DFT results

Task: estimate the PBEsol result for ordered Sc₀.₅In₀.₅N in Pmm2, no. 25.
Answer: Hill shear modulus 115.9 GPa, Hill-averaged Young's modulus 290.0 GPa, Poisson's ratio (Hill) 0.251, polycrystalline longitudinal sound velocity 7.287 km/s and transverse elastic wave velocity in the polycrystal 4.201 km/s

Task: estimate the PET-OMat-S (machine-learned potential) result for Sc₂InTe₂S₂ in C2/m, no. 12.
Answer: Hill shear modulus 13.05 GPa, Hill-averaged Young's modulus 33.42 GPa, highest zone-center phonon frequency of the computed cell 300.4 cm^-1, Poisson's ratio (Hill) 0.281, polycrystalline longitudinal sound velocity 3.105 km/s and transverse elastic wave velocity in the polycrystal 1.715 km/s

Q: What does MACE-MPA-0 (machine-learned potential) give for InGa₂P₂Sb in Cm, no. 8?
A: The Hill shear modulus is 26.41 GPa, the Hill-averaged Young's modulus is 68.49 GPa, the Poisson's ratio (Hill) is 0.296, the empirical Vickers hardness estimate is 3.988 GPa, the polycrystalline longitudinal sound velocity is 4.407 km/s and the transverse elastic wave velocity in the polycrystal is 2.370 km/s.

Q: What does SevenNet-l3i5+D3(BJ) (machine-learned potential) give for ordered Mg₀.₇₅Hg₀.₂₅O in P3m1, no. 156?
A: The Hill shear modulus is 30.44 GPa, the Hill-averaged Young's modulus is 83.27 GPa, the C11 is 149.9 GPa, the C12 is 86.63 GPa, the C13 is 70.53 GPa and the C33 is 190.2 GPa.

Q: What does PET-OMat-S (machine-learned potential) give for CoWF6 in R-3?
A: The Hill shear modulus is 18.72 GPa, the Hill-averaged Young's modulus is 45.70 GPa, the C11 is 47.34 GPa, the C12 is 3.64 GPa, the C13 is 24.63 GPa and the C33 is 60.39 GPa.

Task: estimate the LDA result for ordered HgSn₀.₅Si₀.₅Sb₂ in I-4, no. 82.
Answer: Hill shear modulus 22.98 GPa, Hill-averaged Young's modulus 59.94 GPa, C11 72.53 GPa, C12 40.49 GPa, C13 41.13 GPa and C33 69.22 GPa

Task: estimate the SevenNet-l3i5 (machine-learned potential) result for Mo₂PdSi₃ in Amm2, no. 38 (remark: doubtful: the cell is unstable against strain in DFT).
Answer: Hill shear modulus 59.58 GPa, Hill-averaged Young's modulus 160.9 GPa, Poisson's ratio (Hill) 0.350, polycrystalline longitudinal sound velocity 5.859 km/s, transverse elastic wave velocity in the polycrystal 2.814 km/s and Debye temperature from elastic wave velocities 390.2 K

Q: What does rigid-ion Morse (force field) give for ordered Mg₀.₄Zn₀.₆O in R3m, no. 160?
A: The Hill shear modulus is 34.54 GPa, the Hill-averaged Young's modulus is 95.67 GPa, the C11 is 207.4 GPa, the C12 is 112.8 GPa, the C13 is 95.43 GPa and the C33 is 224.2 GPa.

Q: What does MACE-MPA-0 (machine-learned potential) give for Ni8N in Fm-3m?
A: The Hill shear modulus is 84.39 GPa, the Hill-averaged Young's modulus is 224.7 GPa, the C11 is 301.9 GPa, the C12 is 181.8 GPa, the C44 is 106.0 GPa and the Poisson's ratio (Hill) is 0.331.

Q: What does PET-OMat-S (machine-learned potential) give for Hg4STe3 in R3m?
A: The Hill shear modulus is 13.52 GPa, the Hill-averaged Young's modulus is 35.97 GPa, the C11 is 57.15 GPa, the C12 is 24.74 GPa, the C13 is 23.35 GPa and the C33 is 60.76 GPa.

Q: What does MACE-MPA-0 (machine-learned potential) give for HfMn2Cu2Zn in Imm2?
A: The Hill shear modulus is 54.75 GPa, the Hill-averaged Young's modulus is 143.9 GPa, the highest zone-center phonon frequency of the computed cell is 298.9 cm^-1, the Poisson's ratio (Hill) is 0.314, the polycrystalline longitudinal sound velocity is 4.566 km/s and the transverse elastic wave velocity in the polycrystal is 2.378 km/s.

In the lab, TiNbTaN3 (alloy, Fm-3m) shows a Debye temperature of 673 K (calorimetric, T^3 term of low-temperature heat capacity).
Q: What does PET-OMAD-S (machine-learned potential) give for TiNbTaN₃ in Cm, no. 8?
A: The Hill shear modulus is 189.5 GPa, the Hill-averaged Young's modulus is 466.8 GPa, the Poisson's ratio (Hill) is 0.232, the polycrystalline longitudinal sound velocity is 7.439 km/s, the transverse elastic wave velocity in the polycrystal is 4.396 km/s and the Debye temperature from elastic wave velocities is 667.1 K.

Q: What does MACE-MPA-0 (machine-learned potential) give for Zr₂Ru₃PtSi₃ in Amm2, no. 38?
A: The Hill shear modulus is 73.87 GPa, the Hill-averaged Young's modulus is 197.7 GPa, the Poisson's ratio (Hill) is 0.338, the polycrystalline longitudinal sound velocity is 5.725 km/s, the transverse elastic wave velocity in the polycrystal is 2.831 km/s and the Debye temperature from elastic wave velocities is 381.0 K.

Task: estimate the PBEsol result for SrGeAs2O8 in C2/m.
Answer: Hill shear modulus 46.38 GPa, Hill-averaged Young's modulus 113.5 GPa, Poisson's ratio (Hill) 0.223, polycrystalline longitudinal sound velocity 5.311 km/s and transverse elastic wave velocity in the polycrystal 3.170 km/s

Task: estimate the MACE-MPA-0 (machine-learned potential) result for Mg₂NbCu₃ in P4/mmm, no. 123.
Answer: Hill shear modulus 33.07 GPa, Hill-averaged Young's modulus 87.49 GPa, C11 108.2 GPa, C12 61.25 GPa, C13 77.53 GPa and C33 92.41 GPa

Task: estimate the PET-OMat-S (machine-learned potential) result for SrMg3Cd2 in P6/mmm.
Answer: Hill shear modulus 15.46 GPa, Hill-averaged Young's modulus 40.07 GPa, C11 46.34 GPa, C12 23.32 GPa, C13 23.84 GPa and C33 62.97 GPa

Q: What does EAM (force field) give for PdCo₈ in I4/mmm, no. 139?
A: The Hill shear modulus is 56.68 GPa, the Hill-averaged Young's modulus is 153.4 GPa, the C11 is 274.1 GPa, the C12 is 92.93 GPa, the C13 is 155.3 GPa and the C33 is 208.3 GPa.

Task: estimate the MACE-MPA-0 (machine-learned potential) result for HfNbCAl in P6₃mc, no. 186.
Answer: Hill shear modulus 92.54 GPa, Hill-averaged Young's modulus 231.4 GPa, C11 277.0 GPa, C12 98.26 GPa, C13 95.75 GPa and C33 256.5 GPa

Task: estimate the PET-MAD-S 1.6 (machine-learned potential) result for CsAgSe in P6₃/mmc, no. 194.
Answer: Hill shear modulus 15.98 GPa, Hill-averaged Young's modulus 40.54 GPa, C11 64.19 GPa, C12 25.06 GPa, C13 15.33 GPa and C33 36.45 GPa

Q: What does GFN1-xTB (tight binding) give for In2Ga3BP6 in Pmm2?
A: The Hill shear modulus is 35.66 GPa, the Hill-averaged Young's modulus is 93.40 GPa, the Poisson's ratio (Hill) is 0.310, the empirical Vickers hardness estimate is 5.384 GPa, the polycrystalline longitudinal sound velocity is 5.641 km/s and the transverse elastic wave velocity in the polycrystal is 2.961 km/s.

Task: estimate the MACE-MPA-0 (machine-learned potential) result for Ag6N2O6SeS in R3.
Answer: Hill shear modulus 11.26 GPa, Hill-averaged Young's modulus 30.44 GPa, highest zone-center phonon frequency of the computed cell 913.1 cm^-1, formation energy referenced to the R3c phases of Ag₃NO₃Se and Ag₃NO₃S 2.535 meV per atom, Poisson's ratio (Hill) 0.352 and polycrystalline longitudinal sound velocity 2.887 km/s

Q: What does PET-OMat-S (machine-learned potential) give for ScBrI₂ in P2₁/m, no. 11 (remark: doubtful: it relaxed to a cell whose proportions differ from the given one's by over 8%)?
A: The Hill shear modulus is 2.72 GPa, the Hill-averaged Young's modulus is 6.78 GPa, the Poisson's ratio (Hill) is 0.247, the polycrystalline longitudinal sound velocity is 1.592 km/s, the transverse elastic wave velocity in the polycrystal is 0.923 km/s and the Debye temperature from elastic wave velocities is 83.19 K.

Measurements on Mn3V2O8 (Cmce) find an ordered moment of 3.9 μB (for Mn, 3.04 K, neutron powder diffraction).
Task: estimate the PBEsol result for Mn3V2O8 in P-1.
Answer: Hill shear modulus 23.75 GPa, Hill-averaged Young's modulus 63.32 GPa, maximum site-projected spin moment 3.975 Bohr magnetons, Poisson's ratio (Hill) 0.333, polycrystalline longitudinal sound velocity 4.876 km/s and transverse elastic wave velocity in the polycrystal 2.438 km/s

Task: estimate the PET-OMat-S (machine-learned potential) result for CoWN₂ in P6₃mc, no. 186 (remark: not the ground state).
Answer: Hill shear modulus 108.3 GPa, Hill-averaged Young's modulus 284.1 GPa, C11 464.5 GPa, C12 141.2 GPa, C13 136.4 GPa and C33 505.6 GPa

Task: estimate the BEEF-vdW result for RbNa₂P in R-3m, no. 166.
Answer: Hill shear modulus 9.77 GPa, Hill-averaged Young's modulus 23.71 GPa, C11 50.27 GPa, C12 11.69 GPa, C13 1.53 GPa and C33 16.28 GPa

Task: estimate the MACE-MPA-0+D3(BJ) (machine-learned potential) result for RbIrS₂ in R-3m, no. 166.
Answer: Hill shear modulus 36.41 GPa, Hill-averaged Young's modulus 93.33 GPa, C11 153.5 GPa, C12 42.98 GPa, C13 41.71 GPa and C33 96.65 GPa

Q: What does MACE-MPA-0 (machine-learned potential) give for Nb₃Co₂In₃ in P-62m, no. 189?
A: The Hill shear modulus is 48.67 GPa, the Hill-averaged Young's modulus is 130.9 GPa, the C11 is 203.8 GPa, the C12 is 119.0 GPa, the C13 is 110.2 GPa and the C33 is 183.9 GPa.

Q: What does PET-OMAD-S (machine-learned potential) give for ordered GeS₀.₅Se₀.₂₅Te₀.₂₅ in Cm, no. 8?
A: The Hill shear modulus is 25.27 GPa, the Hill-averaged Young's modulus is 63.06 GPa, the Poisson's ratio (Hill) is 0.248, the polycrystalline longitudinal sound velocity is 3.782 km/s, the transverse elastic wave velocity in the polycrystal is 2.190 km/s and the Debye temperature from elastic wave velocities is 257.8 K.

Task: estimate the PBEsol result for sodium hexafluoroarsenate(V) in R-3, no. 148.
Answer: Hill shear modulus 8.35 GPa, Hill-averaged Young's modulus 19.23 GPa, C11 18.20 GPa, C12 -2.10 GPa and C13 8.90 GPa

Task: estimate the PBEsol result for MgSc₂GeO₆ in R3, no. 146.
Answer: Hill shear modulus 84.26 GPa, Hill-averaged Young's modulus 216.3 GPa, C11 314.5 GPa, C12 147.4 GPa and C13 93.91 GPa

Q: What does SevenNet-0 (machine-learned potential) give for Zr₂Zn₃In in Pmm2, no. 25?
A: The Hill shear modulus is 23.06 GPa, the Hill-averaged Young's modulus is 63.97 GPa, the Poisson's ratio (Hill) is 0.387, the polycrystalline longitudinal sound velocity is 4.150 km/s, the transverse elastic wave velocity in the polycrystal is 1.780 km/s and the Debye temperature from elastic wave velocities is 225.3 K.

Q: What does PET-MAD-S 1.6+D3(BJ) (machine-learned potential) give for Al₇P₂Sb₅ in R3m, no. 160?
A: The Hill shear modulus is 31.33 GPa, the Hill-averaged Young's modulus is 79.83 GPa, the C11 is 103.4 GPa, the C12 is 38.14 GPa, the C13 is 31.51 GPa and the C33 is 121.7 GPa.